Simulation summary

compound & symmetry & system & functional & atomic volume [A^3/atom] & lab value \\
\hline
GeSb2SeTe3 & Imm2 & - & SevenNet-0 (machine-learned potential) & 32.6 & - \\
GeSb2Te4 & I-4m2 & at 2 gigapascals & LDA & 29.4 & - \\
NiPd & P-6m2 & - & revTPSS & 12.8 & - \\
CuPt-ordered AsIn2P & - & - & GGA-PBEsol & 26.8 & - \\
LiNbO3-type ZnSnO3 & R3c & - & GGA-PBE & 12.0 & - \\
beta-Si3N4 & P63/m & +1% biaxial strain in the (10-10) plane & GGA-PBE & 10.9 & unstrained Si3N4 (P63/m): volume = 10.42 Å³/atom (diffraction) \\
α-OSn & - & under biaxial strain of +1% in the (001) plane & PBE+D3(BJ) & 17.7 & unstrained OSn (P4/nmm): volume = 17.46 Å³/atom (diffraction) \\
Ge4PbSi2Sn & Fmm2 & - & GFN1-xTB (tight binding) & 26.6 & - \\
8H-SZn & P63mc & under biaxial strain of -1% in the (0001) plane & GGA-PBE & 19.8 & unstrained SZn (8-layer polytype, P63mc): volume = 19.71 Å³/atom (diffraction) \\
Hf2K2O5 & Pnna & under biaxial strain of -0.75% in the (001) plane & GGA-PBEsol & 14.7 & - \\
OPb & P4/nmm & - & LDA & 19.4 & volume = 19.83 Å³/atom (295 K, diffraction) \\
C2NbTa & P-6m2 & - & GGA-PBE & 11.6 & - \\